DFT results

Formula, Symmetry, Case, experimental value, Method, Remark, Volume per atom [A^3/atom]
Mg3F2Br4, I4/mmm, -1.2% biaxial strain in the (001) plane, -, PET-MAD-S 1.6 (machine-learned potential), -, 24.8
Co₂Hf, Fd3̄m, -, volume 13.68 Å³/atom (diffraction), PBE, doubtful, 13.6
Ti₃NbO₈, C2/m, -1.2% biaxial strain parallel to (100), -, PET-MAD-S 1.6 (machine-learned potential), -, 10.7
FeReAs, P6̄2m, 2.5 GPa, -, MACE-MPA-0 (machine-learned potential), -, 13.3
HgSiBi₂, P3m1, -, -, PBEsol, -, 33.9
WFeCu2Sb2, P4mm, +1.5% uniaxial strain along [110], -, PET-OMat-S (machine-learned potential), -, 16.6
VB₂O₄F, P3₂, -, -, PBE+U, -, 8.7
In₂TeP, Imma, -, -, r²SCAN, -, 27.9
Cu3In2AlO6, C2/m, at 3 GPa, -, PBE, -, 12.6
CuPt-ordered In2AsSb, R3m, +0.8% biaxial strain in the (11-20) plane, -, PBEsol, -, 31.7
HfMnSi, Cmcm, -, -, MACE-MPA-0 (machine-learned potential), -, 15.1
L12 NbCo3, Pm-3m, -3% biaxial strain in the (001) plane, -, PET-OMAD-S (machine-learned potential), -, 11.2
rutile SnO2, P42/mnm, -3% uniaxial strain along [001], unstrained SnO2 (P42/mnm): volume 11.92 Å³/atom (diffraction), LDA, -, 12.1
ordered In₀.₇₅Ga₀.₂₅Se, P3m1, -0.5% [11̄00] uniaxial strain, -, MACE-MPA-0+D3(BJ) (machine-learned potential), -, 28.9
β-HfNCl, -, +2.4% biaxial strain parallel to (0001), -, rev-vdW-DF2, -, 17.4
CrWTaC, P3m1, -, -, LDA, -, 12.5
cubic PbCsBr₃, Pm3̄m, -, volume 40.45 Å³/atom (diffraction), WC, -, 40.8
In₂GeSiO₇, Cm, -0.75% [100] uniaxial strain, -, SevenNet-l3i5+D3(BJ) (machine-learned potential), -, 12.6
Ta₂O₅, Pmmn, -, Ta2O5 (Pmmm): volume 12.73 Å³/atom (diffraction), LDA, doubtful, 13.4
VNb₃C₃Si, P3m1, -, -, PET-OMAD-S (machine-learned potential), -, 11.7
Ni₉PtFe₂, Cmmm, +0.8% [100] uniaxial strain, -, EAM (force field), -, 11.1
GaAl3N4, Cm, Cm order, -, r²SCAN, -, 10.6
ordered Ge₀.₅Si₀.₅O₂, C2, -, -, MACE-MPA-0 (machine-learned potential), -, 16.5
Zr₂HfGeS₈, Pmm2, -, -, PBEsol, -, 19.5
HfTi₂CN₂, P3m1, -3% biaxial strain parallel to (112̄0), -, PBEsol, -, 9.8
vacancy-ordered double perovskite SnCs₂Cl₆, -, -, volume 30.78 Å³/atom (diffraction), TPSS, -, 35.3
γ′-PdFe₃N, -, -, -, PBEsol, -, 11.0
Co₃Fe, Pm3̄m, -, -, optB88-vdW, -, 11.0
In3GaSbBi3, Pmm2, -, -, PET-OMat-S (machine-learned potential), -, 29.8
ordered Ge₀.₆₂₅Si₀.₃₇₅, P3m1, -1.2% biaxial strain parallel to (0001), -, r²SCAN, -, 21.2
ZrHfN₂F₂, P4̄m2, +3% [110] uniaxial strain, -, PET-MAD-S 1.6 (machine-learned potential), -, 11.6
Y2O3, P-4m2, -, Y2O3 (Ia-3): volume 14.91 Å³/atom (diffraction), PBEsol, -, 15.3